Q: What does r2SCAN give for CdMnS2 (P3m1)?
A: The maximum local magnetic moment is 4.20 μ_B, the saturation magnetization is 0.00 T and the min(E_non-FM) − E_FM is -110 meV per magnetic atom.

Task: estimate the HSE06, on the structure from r²SCAN+rVV10 result for Ti(SeO₃)₂ (P2₁/c).
Answer: high-frequency dielectric constant (HSE06) 4.00

Task: estimate the r2SCAN result for LiCuMn₅Te₈ (P3m1) (wavelength: 633, thickness: 10).
Answer: minimum plasma frequency over polarization directions 1.21 eV, ω_p,mid/ω_p,max (principal values) 1, reflectance R at λ = 633 nm 27 %, −ε_1/ε_2 at 633 nm 0.00, L* value 60 and colour coordinate a* 0.00

Q: What does r²SCAN+rVV10 give for Tm₃S₄ (I4/mmm)?
A: The minimum plasma frequency over polarization directions is 3.34 eV, the ω_p,mid/ω_p,max (principal values) is 1, the solar absorptance α_s (flat surface) is 58 %, the visible light transmission (VLT) at 10 nm film thickness is 88 %, the −ε_1/ε_2 at 1064 nm is 5.35 and the reflectance R at λ = 1064 nm is 83 %.

Q: What does PBEsol give for ScCoB₄ (Pbam)?
A: The electrical resistivity of a square nanowire 8 nm wide at 300 K is 51.2 micro-ohm cm.

Q: What does r²SCAN+rVV10 give for Ca₂Y₃Se₄I₂ (P-3m1)?
A: The net spin moment is 0.0 μ_B/atom.

Task: estimate the r²SCAN+rVV10 with the gap of G0W0 from r²SCAN, with independent particles result for wurtzite BeSe (gap: G0W0).
Answer: max. principal optical refractive index extrapolated to zero photon energy 2.29 and Wemple–DiDomenico oscillator energy 8.4 eV

Q: What does r2SCAN give for In₆Se₃S₄ (R3)?
A: The shear modulus is 26 GPa and the Young's modulus is 67 GPa.

Task: estimate the HSE06+D3 result for ε-GaSe.
Answer: calculated band gap 1.7 eV
Experiment gives it a band gap of 2.01 eV (hexagonal layered, 300 K, photoluminescence).

Q: What does HSE06 give for BaTi₂SnO₆ (R3m)?
A: The calculated band gap is 2.7 eV.

Task: estimate the r²SCAN+rVV10 result for Bi₂MoTe₂ (R-3m).
Answer: formation energy 0.0 eV/atom

Task: estimate the r²SCAN+rVV10 result for HgCdZn (P3m1).
Answer: mass density 10.56 g/cm^3, energy above the lowest-energy combination of other phases 93 meV per atom, E_coh 1.17 eV/atom and density of states at the Fermi level 0.31 per eV per atom

Task: estimate the ensemble Monte Carlo (on r²SCAN's valleys corrected by HSE06) result for LiZn₂AlS₄ (I-4) (bands: hse06, direction: fastest, kelvin: 300, field: 100, length: 50).
Answer: electron ⟨v⟩ over the first 50 nm travelled at F = 100 kV/cm 1.46 10⁷ cm/s and Monte Carlo electron mobility along the field 290 cm2/V·s

Q: What does r2SCAN give for Sr₂Pb (Fm-3m)?
A: The bulk modulus B is 25 GPa.

Task: estimate the r2SCAN result for the CaHf₃Pt₃CuSn₃Sb(10-14) surface (R3m) (remark: may be polar).
Answer: surface formation energy 1.6 J/m^2

Task: estimate the Boltzmann equation in r²SCAN, with Sn's mass set to 72.6 result for rutile SnO₂ (P4₂/mnm) (temperature: 300, mass of: Sn, mass: 72.6).
Answer: orientation-averaged phonon thermal conductivity at 300 K from the Boltzmann transport equation using r²SCAN and a modified mass for one element 49.95 W/(m·K), largest principal value of the r2SCAN BTE lattice thermal conductivity tensor at 300 K with the mass of one element artificially altered 65.11 W/(m·K), lowest directional κ_L at 300 K (r2SCAN, phonon BTE, mass of one element altered) 42.38 W/(m·K), ratio of maximum to minimum directional lattice thermal conductivity at 300 K from the Boltzmann transport equation with r2SCAN and an altered atomic mass for one element 1.54, κ_lat (avg., isotopically pure, 300 K, r2SCAN-BTE, mass of one element modified) 51.92 W/(m·K) and mean fractional linewidth ⟨Γ/ω⟩ at T = 300 K from the phonon BTE (r2SCAN, one element assigned a different mass) 0.68 %